Computed values

Crystal; Symmetry; System; experimental value; Theory; Result
C14 FeBe2; -; -; density = 4.632 g/cm³ (X-ray density); r²SCAN; "ρ_calc 4.74 g/cm3; energy relative to the most stable decomposition products -88 meV/atom; E_coh 4.32 eV/atom; N(E_F) 0.27 per eV per atom"
alpha-quartz GeO2; P3121; -; bulk modulus = 39.2 GPa (single crystal, high-pressure single-crystal X-ray diffraction); r²SCAN; bulk modulus 41 GPa
ordered Hg0.5Cd0.5Se0.5S0.5; Cc; -; -; r2SCAN+rVV10; formation energy from the elements -0.48 eV/atom
CePtSb; F-43m; -; -; r²SCAN; "ρ_calc 9.82 g/cm3; energy relative to the most stable decomposition products -63 meV/atom; E_coh 5.33 eV/atom"
C-type Y2O3; -; -; density = 5.01 g/cm³ (cubic, Mn2O3 type, X-ray cell dimensions), cohesive energy = 7.27 eV per atom (cubic, atomization enthalpy at 298 K, thermochemical cycle); r²SCAN; "ρ_calc 5.02 g/cm3; energy relative to the most stable decomposition products -550 meV/atom; E_coh 7.22 eV/atom"
ThMnCo4; P-6m2; -; -; r²SCAN; "highest magnetic moment on any atom 3.21 μ_B; magnetic polarization J 1.19 T; Fermi-level spin polarization magnitude 64 %; energetic preference for ferromagnetism over the lowest-lying alternative ordering 62 meV per magnetic atom"
Al4TiO8; C2/m; -; -; r²SCAN; mean atomic volume 10.2 Å³/atom
Al2VO5; C2/c; -; -; r2SCAN+U; ρ_calc 4.18 g/cm3
Cr2Re; Fd-3m; -; -; r²SCAN; "ρ_calc 12.98 g/cm3; energy relative to the most stable decomposition products 192 meV/atom; E_coh 4.65 eV/atom; N(E_F) 1.03 per eV per atom"
CsTb2CuSe4; Cmcm; -; -; r²SCAN; "ρ_calc 6.27 g/cm3; energy relative to the most stable decomposition products -2 meV/atom"
Sr2Cu2CoO2S2; I4/mmm; -; volume = 15.68 Å³/atom (diffraction); HSEsol; mean atomic volume 15.1 Å³/atom
YS2; C2/m; -; -; HSE06; computed energy gap 2.87 eV
CoNi4Be; P4/mmm; -; -; PBEsol+DMFT at 600 K with a fixed double counting, paramagnetic; "paramagnetic DMFT band gap 0.0 eV; ratio of the DMFT effective mass to the band mass 2.19; DMFT-calculated electronic heat capacity coefficient per f.u. 91.9 mJ/(mol K²); largest DMFT instantaneous local moment m_inst along the spin quantisation axis 1.68 μ_B; largest screened local moment along one axis from paramagnetic DMFT 1.08 μ_B"
Ag2CdGeTe2Se2; C2; -; -; r2SCAN+rVV10; mean atomic volume 28.8 Å³/atom
Cu3Co3Te2O12; R-3; -; -; r2SCAN+U; formation energy from the elements -1.14 eV/atom
Pt8In; I4/mmm; -; -; r²SCAN; formation energy from the elements -0.19 eV/atom
MnFe3Si4; R3; -; -; r²SCAN; mean atomic volume 11.1 Å³/atom
3R-NbSe2; -; -; volume = 21.62 Å³/atom (diffraction); rev-vdW-DF2; mean atomic volume 21.8 Å³/atom
La3RuIn; P6_3/mmc; -; -; PBEsol; net spin moment 0.00 μB per atom
Mn3Pt (10-11) surface; P6_3/mmc; -; -; r²SCAN; work function 4.00 eV
Ca2CdAs2; Cm; -; volume = 25.00 Å³/atom (296 K, diffraction); r2SCAN+rVV10; mean atomic volume 24.7 Å³/atom
ordered Zr0.75Ti0.25N; R-3m; -; -; PBEsol; formation energy from the elements -1.90 eV/atom
Ba2Cu2O5; Pna2_1; -; -; HSE06; "K_HSE06 54 GPa; modulus of rigidity from HSE06 22 GPa; HSE06 Young's modulus 59 GPa"
CuNi3O6; P1; double counting: following, bands: pbesol, kelvin: 600; -; PBEsol+DMFT at 600 K, paramagnetic; "paramagnetic DMFT band gap 0.0 eV; largest screened local moment along one axis from paramagnetic DMFT 0.88 μ_B; largest DMFT instantaneous local moment m_inst along the spin quantisation axis 1.38 μ_B"
TaCo2B2 (112) surface; I4/mmm; spin-unpolarized; -; r²SCAN; work function 4.95 eV
Fe4Si; I4/m; -; -; r²SCAN; net spin moment 2.01 μB per atom
Th3Bi2N2; C2/m; -; -; r²SCAN; net spin moment 0.00 μB per atom
Ni2P2O7; C2/m; -; -; r2SCAN+U; net spin moment 0.00 μB per atom
CuCdAlTe3; I-42d; -; -; r²SCAN; mean atomic volume 29.8 Å³/atom
Ca3Pd; Pnma; -; -; r²SCAN; "ρ_calc 2.99 g/cm3; energy relative to the most stable decomposition products 0 meV/atom; E_coh 3.01 eV/atom; N(E_F) 0.59 per eV per atom"
LuRuGe; P-62m; -; -; r²SCAN; computed energy gap 0.00 eV
CsCuO; I4/mmm; -; -; derived from DFT (r2SCAN); band gap of the r2SCAN starting point for G0W0 1.30 eV